DFT (LDA) run on SbRh3 (Pm-3m), +2.4% biaxial strain in the (001) plane, other dimensions held (remark: without LO-TO splitting) finished: highest-frequency Γ mode without LO–TO splitting = 212 cm^-1
DFT (r2SCAN) run on Sn3SiGe4 (Cm), at 1 GPa finished: minimum optical phonon frequency ω_min at the Γ point (imaginary modes negative) = 36.48 cm^-1
DFT-PBEsol run on Ta6AlGa (Pm-3) finished: mean atomic volume = 17.0 Å³/atom
HISS run on wurtzite GaAs (P63mc), +6.75% shear strain between [0001] and [11-20] (remark: without LO-TO splitting) finished: highest-frequency Γ mode without LO–TO splitting = 280 cm^-1 [experiment: GaAs (P63mc): highest zone-centre phonon = 267 cm⁻¹ (nanostructure, Raman scattering at room temperature)]